Calculated properties

We ran DFT-PBEsol on CuAu-ordered Ga₀.₅Al₀.₅N (space group #115) and found that its CBM effective mass is 0.25 m_0.
We ran DFT-PBE on CoNi4Si10 (space group C2/m) and found that its mean atomic volume is 13.2 A^3/atom.
We ran PBE+D4 on Ga₄CdAu (space group #31) (remark: doubtful: it includes the strain energy of another functional's geometry) and found that its formation energy is -0.02 eV atom⁻¹.
When Li₂GeMoO₆ (space group #148) ([112̄0], [11̄00] shear strain component = +4.5%) is calculated with MS2, the E(ε) − E(0) is 7.547 meV/atom and the shear stress is 5.616 GPa.
We ran DFT-PBEsol on 15R-SiC (space group R3m) and found that its softest optical mode frequency at q = 0 (negative if unstable) is 161.4 1/cm, its mean clamped-ion dielectric constant is 7.185, its n∞ (orientational average) is 2.680 and its birefringence (ne − no) is 0.052. Measurements on it find an electronic permittivity of 6.52 (15R, in the basal plane, 300 K) and a refractive index of 2.6879 (15R, at 616 nm, along c, prism minimum deflection). Measurements on SiC (15-layer polytype, R3m) find a size of the birefringence of 0.0474 (doped, at 584 nm, interference fringes in a prism).
We ran LAK on a two-dimensional structure of ordered Hf₀.₅Zr₀.₅S₂ and found that its EA is 5.14 eV.
When VLi₈O₆ (space group #148) (biaxial ε∥ = +1%, (0001) plane) is calculated with DFT-PBE, the magnetization M is 0.07 Bohr magnetons per atom.
We ran MACE-MPA-0 (machine-learned potential) on ordered Al₀.₇₅In₀.₂₅P (space group #38) (Ima2-ordered) and found that its mean atomic volume is 22.1 A^3/atom.
When WNbTe₄ (space group #31) (biaxial ε∥ = +2.4%, (100) plane) is calculated with DFT-PBE, the average DOS within approximately ±0.4 eV of the Fermi level is 0.391 states/eV per atom.
When CaGa2Se4 (space group I-4) is calculated with DFT-PBE, the elastic-constant Debye temperature TD is 172.0 K.
When PdPtSi₂ (space group #31) (uniaxially strained by +2.4% along [100]) is calculated with DFT-PBEsol, the theoretical band-gap energy is 0.00 eV.
We ran HSE03 on Mn₃BN₃ (space group #123) and found that its theoretical band-gap energy is 0.00 eV.
When TaMoC2 (space group P4/mmm) is calculated with DFT-PBE, the elastic stiffness c13 is 135.7 GPa, the elastic stiffness c33 is 687.9 GPa, the elastic stiffness c44 is 166.7 GPa, the Poisson's ratio (Hill) is 0.244, the polycrystalline longitudinal sound velocity is 7.226 km s⁻¹ and the transverse wave speed cT in a polycrystalline solid is 4.207 km s⁻¹.
We ran DFT-PBEsol on ordered In₀.₅Al₀.₅Bi (space group #160) (biaxial ε∥ = -0.8%, (0001) plane) and found that its E(ε) − E(0) is 1.269 meV/atom and its mean biaxial stress (tension positive) is -0.644 GPa.
When hcp Y (space group P63/mmc) (+1.2% biaxial strain in the (0001) plane) is calculated with DFT-r2SCAN, the average DOS within approximately ±0.2 eV of the Fermi level is 1.847 states/eV per atom, the average vF is 2.857 10⁵ m/s, the E(ε) − E(0) is 2.609 meV/atom and the mean biaxial stress (tension positive) is 1.114 GPa.
We ran DFT-r2SCAN on Nb₃Zr₂N₅ (space group #166) (at a pressure of 3 GPa) (remark: doubtful) and found that its average DOS within approximately ±0.2 eV of the Fermi level is 0.441 states/eV per atom.
We ran PET-OMat-S (machine-learned potential) on Be4La2YScO10 (space group P1) (-2% uniaxial strain along [001]) and found that its mean atomic volume is 11.0 A^3/atom.
We ran PBE+rVV10L on MoZrLi₂O₆ (space group #146) and found that its theoretical Eg (direct) is 2.771 eV.
When Rb2SnAs2 (space group Ibam) is calculated with DFT-PBEsol, the harmonic average of the effective mass of holes over crystal directions is 1.020 m_0.
When bcc Ag is calculated with SCC-DFTB (tight binding), the K0 is 107 GPa. In the lab, Ag (Fm-3m) shows a bulk modulus of 100.7 GPa (298 K, isothermal).
When LaScO₃ (space group #155) is calculated with DFT (LDA) (remark: doubtful: it includes the strain energy of another functional's geometry), the formation energy is -3.72 eV atom⁻¹.
We ran SevenNet-l3i5 (machine-learned potential) on Bi₂LaCsO₇ (space group #123) and found that its K0 is 58 GPa.
We ran DFT-PBE on S (space group #154) (remark: doubtful) and found that its unit cell dimension a is 5.031 angstrom.
When Tl2Ga2SSe3 (space group P3m1) is calculated with DFT (LDA), the mean atomic volume is 25.6 A^3/atom.
We ran DFT-r2SCAN on InAg₄ (space group #187) (biaxial ε∥ = +2.4%, (0001) plane) and found that its average DOS within approximately ±0.2 eV of the Fermi level is 0.246 states/eV per atom.
We ran DFT-PBE on Mg₂SrSb₂ (space group #164) and found that its mass per unit volume is 4.093 g cm⁻³, its mean NN distance is 2.994 angstrom, its unit cell dimension a is 4.750 angstrom, its c lattice constant is 7.885 angstrom and its average of the 6 shortest interatomic distances from the Sr site is 3.407 angstrom. As measured, it has a density of 4.2 g/cm³ (Al2CaSi2 type, X-ray density) and a = 4.701, c = 7.822 Å (polycrystal, powder X-ray diffraction).
When CdPbSe₂ (space group #166) is calculated with SevenNet-l3i5 (machine-learned potential), the VRH shear modulus G is 20.94 GPa, the isotropic Young's modulus in the Voigt–Reuss–Hill (VRH) scheme is 56.11 GPa, the elastic stiffness c11 is 83.03 GPa, the elastic stiffness c12 is 45.30 GPa, the elastic stiffness c13 is 45.96 GPa and the elastic stiffness c33 is 84.45 GPa.
We ran WC on Ti₂BiLiO₆ (space group #123) (remark: doubtful: it includes the strain energy of another functional's geometry) and found that its formation energy is -2.49 eV atom⁻¹.
We ran PBE0@PBE on Nb₂Pb₄O₉ (space group #164) (at a pressure of 8 GPa) and found that its theoretical Eg (direct) is 3.842 eV.
When LuScSi2O7 (space group C2) is calculated with DFT-PBE, the mean atomic volume is 12.3 A^3/atom.
When a two-dimensional structure of VSe₂ is calculated with DFT-PBE, the unit cell dimension a is 3.351 angstrom, the mean NN distance is 2.497 angstrom, the geometric thickness (center to center of the outermost atoms) is 3.158 angstrom, the shortest V–neighbor distance in the first coordination shell is 2.497 angstrom and the longest V bond length in the first coordination shell is 2.497 angstrom.
When BiVCoO₆ (space group #102) is calculated with PBE+U, the mean atomic volume is 11.6 A^3/atom.